Simulation summary

1. IrMoO5 (space group Amm2), neutral Ir vacancy, under +1.2% of biaxial strain in the (001) plane (on the ordered crystal's own axes), 28-atom cell: PBE density of states within about 0.4 eV of the Fermi level 0.267 states/eV per atom
2. B2 CoFe (space group Pm-3m): PBEsol lattice constant a 2.802 Å; vs observed: a = 2.855 Å (CsCl type (B2))
3. BeTiCTe (space group R3m), neutral C vacancy, 28-atom cell, from the pure elements: PBEsol defect formation energy -2.08 eV
4. intermetallic ThCoPb (space group P-62m): PET-OMat-S (machine-learned potential) shear modulus (Hill average) 38.42 GPa, Young's modulus (Hill average) 102.6 GPa, elastic constant C11 143.5 GPa, elastic constant C12 77.71 GPa, elastic constant C13 85.44 GPa, elastic constant C33 146.7 GPa
5. Na3AgGe2S6 (space group P1): r2SCAN density 2.943 g/cm³, mean distance to the nearest neighbour 2.361 Å, lattice constant a 5.971 Å, lattice constant b 7.383 Å, lattice constant c 7.525 Å, mean distance from Ag to its 4 nearest neighbours 2.616 Å
6. CoI2 (cobalt(II) iodide) (space group P-3m1): PET-OMat-S (machine-learned potential) (remark: doubtful: it includes the strain energy of another functional's geometry) energy of formation -0.14 eV/atom; vs observed: formation enthalpy -88.7 kJ/mol (298 K)
7. hexagonal nickel nitride (11-20), 11.5 Å film: PBEsol work function 4.31 eV
8. potassium gadolinium oxide KGdO2 (space group R-3m), (11-20)-oriented surface, 3.5 Å film: PBEsol electron affinity 1.41 eV
9. barium copper arsenide BaCu2As2 (space group I4/mmm), (101)-oriented surface, 11.8 Å film: r2SCAN density of states within about 0.2 eV of the Fermi level 0.461 states/eV per atom
10. In4NAs2Sb (space group Pmm2), C replacing As (CAs) (site 1 of 2), 25% C: LAK density of states within about 0.4 eV of the Fermi level 0.164 states/eV per atom
11. Mg2SnSiN4 (space group Pm): PBE calculated band gap 0.16 eV
12. Nb4C3N (space group Pm-3m): PBE (remark: doubtful: the cell and its end members may not have kept one structure) energy of mixing from NbC and NbN in the Fm-3m structure -16.70 meV/atom
13. ZnS (zinc sulfide) (space group Cmc21): PBEsol volume 19.3 Å³/atom; vs observed: ZnS (8-layer polytype, P63mc): volume 19.71 Å³/atom (diffraction)
14. diaspore (HAlO2) (space group Pnma), (110)-oriented surface, 6.9 Å film: PBEsol electron affinity 2.87 eV
15. Cs4NCl (space group P-43m), C replacing N (CN), 1 in 4: PBEsol (remark: doubtful: the moment doesn't fit the electron count, so bands are partly filled on this k-mesh) net spin moment of the cell 2.621 μB, largest spin moment on one atom 1.039 μB
16. Al2NP (space group R3m), (11-20) surface, 5.2 Å film: vdW-DF (remark: doubtful: it includes the strain energy of another functional's geometry) surface energy 0.88 J/m2